{"formula": "alpha-GeSe", "sg": "Pnma", "case": "freestanding sheet, 2-layer stack", "xc": "LDA (VWN)", "calculated E_g^dir [eV]": 0.921, "expt.": "GeSe (Pnma): smallest direct gap = 1.52 eV (nanostructure, 4 layers, diffuse reflectance)"}
{"formula": "monoclinic GaInO3(100) slab", "case": "t_film = 12.7 Å", "xc": "LDA", "calculated E_g^dir [eV]": 1.821, "expt.": "bulk GaInO3 (β-Ga2O3 type, C2/m): band gap = 3.3 eV (approximate)"}